Computed values

| Crystal | Space group | System | Method | Remark | Result | experiment |
|---|---|---|---|---|---|---|
| hcp Al | P6$_{3}$/mmc, no. 194 | - | DFT (PBEsol) | - | volume 16 Å³ per atom | Al (Fm-3m): volume 16.41 Å³/atom (diffraction) |
| Al$_{4}$InN$_{2}$As$_{3}$ | I$\bar{4}$m2, no. 119 | - | DFT (r2SCAN) | - | volume 18 Å³ per atom | - |
| vanadium germanide VGe$_{2}$ | I4/mmm, no. 139 | - | HSE12s+SOC | - | volume 14 Å³ per atom | - |
| L10 CoPt | P4/mmm | +2.4% uniaxial strain along [110], other dimensions held | DFT (PBEsol) | without LO-TO splitting | highest phonon wavenumber at q = 0 (without LO–TO splitting) 210 1/cm | - |
| ZrZnCu$_{2}$S$_{2}$Te$_{2}$ | Fmm2, no. 42 | at p = 4 GPa | rev-vdW-DF2 | - | volume 22 Å³ per atom | - |
| GaAlZn$_{3}$CdNa$_{2}$Te$_{8}$ | P1, no. 1 | - | hybrid DFT (HSE06) | - | calculated bandgap 2.2 eV | - |
| thallium copper sulfide TlCu$_{3}$S$_{2}$ | C2/m, no. 12 | - | DFT (r2SCAN) | - | volume 18 Å³ per atom | - |
| CsRbAs2F8 | C2 | - | DFT (r2SCAN) | - | direction-averaged optical dielectric constant 2.123; orientationally averaged refractive index in the long-wavelength limit 1.457 | - |